First-principles data

W(CO)$_{6}$ adsorbed on TiN(111) terminated by a NH monolayer that continues the N sublattice, intact molecule, surface coverage 1.08 nm^-2 by r²SCAN+rVV10 (remark: an idealized termination) => shortest nonbonded distance from adsorbate O to surface H 2.44 Å
amorphous Al$_{2}$O$_{3}$ with 7.2 OH per 100 Å² of surface, reaction Mo(CO)6 → Mo(CO)5* + CO at a full inhibitor layer of benzenethiol (bound by PhSH + OH* → C6H5S* + H2O; 2.7 per nm²), less one molecule per cell,, A = 1.11 nm², P = 10 Pa by transition-state theory on r²SCAN+rVV10 (remark: not checked against measurements; one patch of a glass that a learned potential made; the slab has a lower form; with estimated vibrations) => log10 of the net rate per site in s⁻¹, ignoring competing reactions (150 °C) -11.0, log10 of the net rate per site in s⁻¹, ignoring competing reactions (250 °C) -9.0, log10 of the net rate per site in s⁻¹, ignoring competing reactions (350 °C) -7.6
surface reaction TaF(ads) → Ta(ads) + F(ads) on Al-terminated Al$_{3}$Ta(110) by harmonic transition-state theory on RPBE//rev-vdW-DF2 => log10 of the forward rate constant in s⁻¹ (200 °C) 0.5, log10 of the forward rate constant in s⁻¹ (300 °C) 2.6, log10 of the forward rate constant in s⁻¹ (400 °C) 4.1, log10 of the backward rate constant in s⁻¹ (300 °C, per site at unit coverages) 10.2
Al(N(CH3)2)2(acac) adsorbed on Al-terminated RuAl(100), acac: acetylacetonate by detailed balance with unit sticking on rev-vdW-DF2 (remark: this method missed its lab check on binding energies) => log10 of the desorption rate constant in s⁻¹ (200 °C) -13.9, log10 of the desorption rate constant in s⁻¹ (300 °C) -7.7, log10 of the desorption rate constant in s⁻¹ (400 °C) -3.4
self-trapped holes (a peroxide at charge +2) in amorphous In-Ga-Zn oxide (In:Ga:Zn = 1:1:2), on atoms within a few Å of an O site at the top of the valence band, originally bonded to Ga at 1.82 Å, Zn at 1.90 Å, Zn at 2.03 Å, Zn at 2.22 Å, Fermi level at the conduction band minimum, against the perfect film by DD-PBE0 (remark: a learned potential made the glass; not checked against measurements, and a related check on crystals missed; one site in one model) => formation energy (charge +2) 4.47 eV
one Co atom on suspended graphene containing a single C vacancy by HSE06+rVV10 on r²SCAN+rVV10 geometries (remark: not checked against measurements; leaving the opening costs more) => barrier to pass through the sheet from where it lands 3.08 eV
Si4O5N2 on Si(001), Si dangling bond (backed by three Si, a model of the Pb1 centre) near the interface, 1.0 Å into the Si from interface 2, total charge 0, reaction: Si• + H2O → Si-OH + H by HISS + transition-state theory with a kT/h prefactor (remark: one path at one site in one model; the bonds that change differ from those named; the released atom ends up bonded, not free; not checked against measurements) => log10 of the zero-point-corrected reverse rate per second (at 125 °C) 7.0, log10 of the zero-point-corrected reverse rate per second (at 400 °C) 9.6
the gas-phase reaction Mg(thd)2 + HF → MgF(thd) + Hthd, thd: 2,2,6,6-tetramethyl-3,5-heptanedionato by r²SCAN-D4//PBE0-D3(BJ) (remark: not checked against measurements) => reaction enthalpy at 298 K 70.5 kJ/mol
a-InGaZnO$_{4}$, O atom (neighbours Ga at 1.85 Å (which has 4 O), Ga at 1.89 Å (4 O), Zn at 1.93 Å (4 O); 3.27 Å from the defect) at an O vacancy (charge +2; the missing O was bonded to 2 In and 1 Zn; nearest metals In at 2.2 Å, Ga at 2.4 Å, Zn at 2.7 Å, Ga at 3.0 Å and In at 3.0 Å) by LAK on r²SCAN geometries (remark: such values missed their lab check; a learned potential made the glass) => quadrupole coupling C_Q of ¹⁷O 5.11 MHz, field-gradient asymmetry η 0.76
nickel monosilicide in Pnma, No. 62, Al substitutional on Ni (AlNi) by RPBE (remark: not checked against measurements) => formation energy relative to that of Al's most stable site (extreme Ni-rich limit, where a native defect costs no energy) 3.31 eV, formation energy relative to that of Al's most stable site (extreme Si-rich limit, where a native defect costs no energy) 0.00 eV, formation energy relative to that of Al's most stable site (chemical potentials midway between their two extremes) 1.44 eV
isolated slab of 6 cation layers cleaved from bulk α-Ga$_{2}$O$_{3}$ (corundum, R$\bar{3}$c) along the (0001) plane, indexing cell 5.0 Å × 5.0 Å × 13.4 Å, H$_{2}$O uptake of 2 per 22 Å² per side by one-shot HSE06 on r²SCAN+rVV10 orbitals and geometries (remark: the same calculation in r2SCAN+rVV10 missed its lab check) => surface energy (mean of both faces, relative to the crystal and free H2O at 0 K) -0.38 J/m2, energy change from the bare film (per H2O taken up, negative if favorable) -0.974 eV
baddeleyite-type hafnium(IV) oxide, O-O pair (O$_{\mathrm{i}}$–O$_{\mathrm{i}}$), charge +1, spin 1/2, about C1 symmetry, nucleus: O with 3 Hf at 2.07 to 2.13 Å and 1 O at 2.20 Å, 2.2 Å from the atom with the most spin by HSE06 hybrid DFT => net p spin on the atom (in its PAW sphere) 0.156 electrons
densified amorphous SiO$_{2}$ network, reaction Si-O + H2O → Si-OH + H-O of one molecule with one Si-O bond, single typical site, bond length 1.62 Å, target Si coordination: 4 O, leaving O coordination: 2 Si, bond angle at O: 137°, molecule alongside but not yet reacted by r²SCAN+rVV10 (remark: the glass is a bond-switching model; other bonds change too) => distance from the attacked Si to the leaving O 1.62 Å, distance from the attacked Si to the molecule's O 4.53 Å, distance from the molecule's O to the transferred H 0.98 Å, distance from the leaving O to the transferred H 4.65 Å
gaseous SbH2(NMe2)⁻, doublet, anion of: (dimethylamido)dihydridoantimony by ωB97X-D3(BJ) (remark: the ion is at best metastable) => highest Hirshfeld spin population on one lone H on the central Sb 0.10, Hirshfeld spin population on the dimethylamido ligand 0.26
Cu(111) + 4.6 Cl nm⁻² (terrace), etch step *CuCl + *Cl → CuCl2(g) (the Cu is an adatom, and takes Cl from the terrace), 0.88 nm² slab cell by RPBE//r²SCAN+rVV10 (remark: not checked against measurements; its electronic state is in doubt; the open-shell product is less sure) => overall barrier (largest rise from any state to a later one, desorption included) 1.78 eV
β-trisilicon tetranitride, vacancy-H pair (Va$_{\mathrm{N}}$–H$_{\mathrm{i}}$), charge -3, spin 1/2, on the N site with 3 Si at a mean 1.74 Å, about Cs symmetry, nucleus: N with 3 Si at 1.68 to 1.96 Å, 1.96 Å from the atom with the most spin, mean of 2 alike by r²SCAN on HSE06 geometries => quadrupole coupling eQVzz/h of ¹⁴N -1.96 MHz, net spin on the atom (in its Voronoi cell) 0.023 electrons
a regular Hf-O bond near the interface of amorphous HfO2 on amorphous In2O3, 2.0 Å into the amorphous HfO2 from interface 1, total charge 0, reaction: among the atoms of Hf-O + HF, a step that breaks In-O, In-O, In-O, In-O, In-O, Hf-O, Hf-O, Hf-F, Hf-O, Hf-O and Hf-F and forms In-O, In-O, In-O, In-O, Hf-O, Hf-O, Hf-F, Hf-F, Hf-O and Hf-O by HISS + transition-state theory with a kT/h prefactor (remark: one path at one site in one model; a more direct path may be much lower; may include a change elsewhere in the stack; not checked against measurements) => log10 of the forward rate per second (at 125 °C) -5.8, log10 of the forward rate per second (at 400 °C) 2.1, log10 of the reverse rate per second (at 125 °C) 2.7, log10 of the reverse rate per second (at 400 °C) 7.1
ordered Hf$_{0.5}$Zr$_{0.5}$O$_{2}$ in Pc, No. 7, H in an interstitial position (H$_{\mathrm{i}}$), ordered phase of the alloy, minimum-energy defect configuration at each q by DD-r²SCAN (remark: not checked against measurements) => lowest principal value of the elastic dipole (positive if it expands the crystal) (charge -1, Fermi level at the valence band top) -2.1 eV, middle principal value of the elastic dipole (positive if it expands the crystal) (charge -1, Fermi level at the valence band top) 6.1 eV, highest principal value of the elastic dipole (positive if it expands the crystal) (charge -1, Fermi level at the valence band top) 9.5 eV
Rh(111) with 1/4 ML of substitutional Mo in the topmost layer by DFT (PBEsol) (remark: the added element's arrangement is assumed) => d-band centre of top-layer Mo relative to the Fermi level -0.64 eV, d-band centre of top-layer Rh relative to the Fermi level -1.93 eV
a free-standing (001) film of 5 cation layers cut from tetragonal (P42/nmc) ZrO2, indexed on a 3.6 × 3.6 × 5.2 Å cell, bare by r²SCAN+rVV10 (remark: this method missed its lab check) => change from the bulk in the spacing between cation layers 1 and 2 (counted from the surface, mean of both faces) 1.8 %, change from the bulk in the spacing between cation layers 2 and 3 (counted from the surface, mean of both faces) 1.2 %
O vacancy with 2 added F atoms near the amorphous SiO$_{2}$/amorphous InGaZnO$_{4}$ interface, 0.8 Å deep in a-InGaZnO$_{4}$, measured from interface 1 by HSE06 hybrid DFT (remark: one site in one model; a lower structure may be missing; not checked against measurements) => passivation reaction energy (negative if exothermic) exchanging atoms with F2 molecules (Fermi level at mid-gap of amorphous InGaZnO4) -5.03 eV, passivation reaction energy (negative if exothermic) from 2 HF, releasing H2 (Fermi level at mid-gap of amorphous InGaZnO4) 0.78 eV
MnP-type PdSi in Pnma by RPBE => lattice constant a 5.6773 Å, lattice constant b 3.4586 Å, lattice constant c 6.2463 Å; vs experiment: a = 5.65, b = 3.4, c = 6.15 Å (powder, X-ray diffraction, on the paper's own axes)
gas-phase reaction AlH2(iPr-amd) → AlH2 + iPr-amd, iPr-amd: N,N'-diisopropylacetamidinate by rev-vdW-DF2//PBE0-D3(BJ) (remark: not checked against measurements) => reaction enthalpy at 298 K 478.1 kJ/mol
YZnSn$_{2}$ in P4/nmm, No. 129, r2SCAN lattice parameters and atomic positions by LAK => product ρλ of resistivity and mean free path (constant mean free path, along a) 13.1 ×10⁻¹⁶ Ω m², product ρλ of resistivity and mean free path (constant mean free path, along c) 24.0 ×10⁻¹⁶ Ω m², product ρλ of resistivity and mean free path (constant mean free path, from the conductivity's mean over directions) 15.5 ×10⁻¹⁶ Ω m²